Relaxed structures from a DFT study of As on O's site in HfO2 (P21/c)

They can include metastable forms and reference structures, such as a clean host or a free molecule. Learned potentials proposed many of the starting structures, and made any amorphous part.

A periodic cell (AsHf24O47, charge +7), relaxed in DD-RSH-CAM with forces of up to 0.11 eV/Å left:
72
Lattice="5.9776 -5.1817 -5.2301 5.9776 5.1817 -5.2301 3.3847 0 10.4407" pbc="T T T"
O 8.605 0.905 -7.116
Hf 10.247 -0.224 -6.778
Hf 7.334 2.291 -6.311
Hf 7.371 -2.728 -6.191
O 9.019 -1.685 -5.973
O 10.87 1.284 -5.315
O 11.286 -1.281 -5.152
O 6.152 3.848 -5.16
O 6.193 -1.31 -5.081
O 8.043 1.652 -4.468
O 8.041 -3.521 -4.31
Hf 9.711 2.725 -4.182
Hf 9.712 -2.358 -4.133
Hf 11.752 0.142 -3.715
Hf 6.831 0.209 -3.7
O 8.531 -0.885 -3.362
O 5.593 -3.895 -2.671
O 5.21 1.304 -2.734
O 10.377 1.285 -2.732
O 5.801 3.812 -2.573
O 5.717 -1.304 -2.481
O 10.849 -1.329 -2.539
O 12.782 0.823 -1.994
O 7.614 1.029 -1.868
O 2.362 0.857 -1.836
Hf 9.246 -0.155 -1.554
Hf 4.157 -0.225 -1.482
Hf 6.266 2.358 -1.175
Hf 6.32 -2.622 -1.064
O 7.802 4.829 -0.937
O 8.043 -1.636 -0.768
O 2.994 -1.706 -0.745
O 4.874 1.251 -0.158
O 10.021 1.391 -0.134
O 5.334 -1.272 0.106
O 10.443 -1.201 0.062
O 7.241 1.797 0.64
O 7.309 -3.654 0.671
O 12.406 1.571 0.684
Hf 8.96 -2.196 1.046
Hf 8.993 2.517 1.216
Hf 0.827 0.068 1.369
Hf 6.126 0.267 1.414
Hf 11.254 0.151 1.517
O 7.729 4.297 1.586
O 12.857 -0.98 1.835
O 2.571 -0.906 1.827
O 7.721 -0.882 1.811
O 9.343 -4.182 1.986
O 4.528 1.326 2.384
O 9.632 1.155 2.518
O 9.996 -1.509 2.736
O 5.014 -1.443 2.699
O 9.97 3.717 2.724
Hf 3.635 -0.2 3.322
O 6.783 0.917 3.3
Hf 8.438 -0.264 3.728
Hf 8.495 4.898 3.693
Hf 5.719 -2.956 4.059
Hf 5.606 2.41 4.059
O 7.261 3.462 4.343
O 7.216 -1.678 4.509
O 3.693 1.361 4.83
O 9.154 -3.98 4.996
O 9.102 1.206 5.096
O 3.977 -0.993 5.421
As 2.542 0.259 5.748
O 6.205 1.654 5.906
Hf 8.073 -2.44 6.308
Hf 7.996 2.713 6.254
Hf 5.313 0.111 6.803
O 6.832 -1.036 7.109

A periodic cell (AsHf24O47, charge +6, net moment 1 μB), relaxed in DD-RSH-CAM with forces of up to 0.21 eV/Å left:
72
Lattice="5.9776 -5.1817 -5.2301 5.9776 5.1817 -5.2301 3.3847 0 10.4407" pbc="T T T"
O 8.51 0.9 -7.075
Hf 10.167 -0.258 -6.854
Hf 7.278 -2.787 -6.343
Hf 7.299 2.352 -6.311
O 9.04 -1.714 -5.989
O 11.518 -1.221 -5.298
O 10.781 1.204 -5.324
O 6.206 -1.311 -5.123
O 6.189 3.874 -5.146
Hf 10.144 -2.328 -4.436
O 8.103 -3.598 -4.327
O 8.029 1.679 -4.344
Hf 9.8 2.598 -4.193
Hf 6.596 -5.039 -3.804
Hf 6.812 0.138 -3.716
Hf 12.116 0.173 -3.707
O 8.593 -1.26 -3.376
O 5.279 -3.899 -2.727
As 8.259 -2.887 -2.652
O 5.361 1.264 -2.738
O 10.483 1.291 -2.698
O 11.013 -1.318 -2.626
O 5.823 3.795 -2.602
O 5.747 -1.372 -2.514
O 7.679 -4.561 -1.968
O 7.689 0.688 -1.852
O 12.811 0.872 -1.882
O 2.534 0.92 -1.797
Hf 4.171 -0.235 -1.522
Hf 9.479 -0.187 -1.544
Hf 6.594 2.294 -1.209
Hf 6.238 -2.815 -1.031
O 8.281 -1.993 -1.015
O 8.284 3.352 -0.96
O 2.94 -1.599 -0.554
O 4.94 1.207 -0.112
O 10.028 1.2 -0.112
O 5.368 -1.356 0.049
O 10.429 -1.31 0.067
O 7.196 -3.482 0.691
O 12.336 1.628 0.722
O 7.199 1.703 0.724
Hf 8.953 -2.497 1.099
Hf 8.941 2.719 1.084
Hf 6.133 0.1 1.408
Hf 11.116 0.169 1.52
O 7.758 -0.93 1.699
O 7.826 4.297 1.732
O 12.823 -0.947 1.79
O 9.587 -3.872 2.52
O 4.575 -1.189 2.484
O 9.534 1.28 2.487
O 3.931 1.645 2.635
O 10.004 -1.358 2.721
O 10.063 3.792 2.721
O 6.522 0.792 3.275
Hf 8.441 -0.215 3.662
Hf 8.498 4.914 3.65
Hf 3.486 -0.279 3.906
Hf 5.64 -2.883 4.172
Hf 5.62 2.405 4.17
O 7.251 -1.683 4.415
O 7.315 3.407 4.385
O 9.14 -3.947 5.101
O 9.135 1.201 5.083
O 4.047 1.198 5.188
O 4.549 -1.331 5.344
O 6.354 1.632 5.968
Hf 7.994 -2.374 6.282
Hf 8.026 2.707 6.278
Hf 5.168 0.168 6.796
O 6.816 -0.968 7.125

A periodic cell (AsHf24O47, charge -2, net moment 1 μB), relaxed in DD-RSH-CAM with forces of up to 0.21 eV/Å left:
72
Lattice="5.9776 -5.1817 -5.2301 5.9776 5.1817 -5.2301 3.3847 0 10.4407" pbc="T T T"
O 8.502 0.904 -7.075
Hf 10.192 -0.23 -6.746
Hf 7.304 -2.798 -6.359
Hf 7.307 2.374 -6.349
O 9.022 -1.719 -6.011
O 10.653 1.245 -5.292
O 6.217 -1.297 -5.064
O 11.33 -1.284 -5.123
O 6.209 3.962 -5.116
O 8.16 -3.669 -4.669
O 7.99 1.755 -4.476
Hf 9.753 -2.463 -4.124
Hf 9.69 2.773 -4.093
Hf 6.862 0.241 -3.72
Hf 11.921 0.161 -3.717
O 8.604 -0.788 -3.504
O 5.297 1.363 -2.774
O 5.26 -3.825 -2.727
O 10.392 1.293 -2.708
O 5.685 -1.254 -2.473
O 10.934 -1.344 -2.526
O 5.78 3.862 -2.518
O 7.668 1.017 -1.953
As 8.354 -3.256 -1.909
O 2.515 0.953 -1.94
O 12.735 0.834 -1.839
Hf 14.454 -0.196 -1.562
Hf 9.227 -0.299 -1.548
Hf 4.155 -0.151 -1.521
Hf 11.568 2.281 -1.087
Hf 6.453 2.402 -1.131
Hf 6.152 -2.7 -1.007
O 2.984 -1.669 -0.792
O 8.164 3.519 -0.768
O 7.69 -1.073 -0.404
O 4.941 1.279 -0.218
O 9.995 1.181 -0.134
O 10.402 -1.345 0.069
O 5.157 -1.228 0.173
O 7.261 1.687 0.721
O 6.991 -3.415 0.839
Hf 8.764 -2.476 0.835
O 12.309 1.648 0.78
Hf 8.914 2.803 1.077
Hf 6.244 0.102 1.416
Hf 11.088 0.152 1.51
Hf 0.902 0.264 1.554
O 12.827 -0.906 1.798
O 7.725 4.309 1.787
O 2.552 -0.919 1.924
O 7.806 -1.069 1.997
O 4.765 1.22 2.34
O 9.528 -3.819 2.433
O 9.577 1.338 2.465
O 4.992 -1.429 2.719
O 10.023 3.868 2.708
O 10.16 -1.255 2.804
O 6.896 0.857 3.358
Hf 3.519 -0.361 3.686
Hf 8.514 -0.284 3.735
Hf 5.624 2.314 4.048
O 7.307 3.46 4.376
O 7.271 -1.732 4.485
O 9.122 -3.903 5.096
O 4.195 1.099 5.117
O 9.151 1.248 5.082
O 4.533 -1.369 5.355
O 6.394 1.687 5.947
Hf 8 -2.377 6.318
Hf 8.039 2.818 6.269
Hf 5.162 0.216 6.719
O 6.814 -0.905 7.045

A periodic cell (AsHf24O47, charge -3), relaxed in DD-RSH-CAM with forces of up to 0.10 eV/Å left:
72
Lattice="5.9776 -5.1817 -5.2301 5.9776 5.1817 -5.2301 3.3847 0 10.4407" pbc="T T T"
O 8.511 0.912 -7.071
Hf 10.253 -0.213 -6.744
Hf 7.319 -2.798 -6.356
Hf 7.311 2.376 -6.344
O 9.042 -1.722 -6.018
O 10.599 1.244 -5.256
O 6.216 -1.291 -5.069
O 11.332 -1.326 -5.12
O 6.196 3.97 -5.117
O 8.153 -3.647 -4.655
O 7.971 1.776 -4.457
Hf 9.76 -2.457 -4.132
Hf 9.697 2.776 -4.085
Hf 11.931 0.167 -3.753
Hf 6.861 0.236 -3.723
Hf 6.877 -4.903 -3.606
O 8.611 -0.783 -3.517
O 5.201 -3.809 -2.753
O 5.292 1.336 -2.781
O 10.391 1.298 -2.697
O 5.69 -1.269 -2.479
O 10.952 -1.328 -2.538
O 5.766 3.806 -2.545
O 7.66 0.996 -1.952
As 8.382 -3.236 -1.913
O 2.525 0.945 -1.935
O 12.737 0.839 -1.843
Hf 9.24 -0.307 -1.556
Hf 14.459 -0.185 -1.555
Hf 4.17 -0.175 -1.524
Hf 11.557 2.283 -1.094
Hf 6.446 2.38 -1.134
Hf 6.153 -2.756 -1.007
O 2.977 -1.663 -0.781
O 8.176 3.453 -0.771
O 7.702 -1.069 -0.406
O 4.94 1.257 -0.22
O 9.996 1.179 -0.126
O 10.422 -1.34 0.073
O 5.158 -1.241 0.172
O 7.253 1.677 0.732
Hf 8.756 -2.472 0.8
O 12.301 1.657 0.768
O 6.969 -3.37 0.875
Hf 8.914 2.791 1.08
Hf 6.23 0.094 1.421
Hf 11.103 0.15 1.52
O 12.837 -0.9 1.789
O 7.743 4.328 1.762
O 2.542 -0.911 1.939
O 7.82 -1.048 1.987
O 4.781 1.242 2.332
O 9.538 -3.818 2.433
O 9.58 1.337 2.472
O 4.974 -1.412 2.728
O 10.023 3.869 2.714
O 10.169 -1.248 2.814
O 6.895 0.857 3.364
Hf 3.475 -0.351 3.698
Hf 8.517 -0.283 3.731
Hf 5.617 2.322 4.041
O 7.307 3.46 4.363
O 7.262 -1.723 4.473
O 9.118 -3.885 5.087
O 4.19 1.106 5.125
O 9.15 1.247 5.079
O 4.52 -1.361 5.36
O 6.391 1.684 5.943
Hf 8.004 -2.376 6.308
Hf 8.046 2.819 6.263
Hf 5.158 0.217 6.721
O 6.807 -0.912 7.047
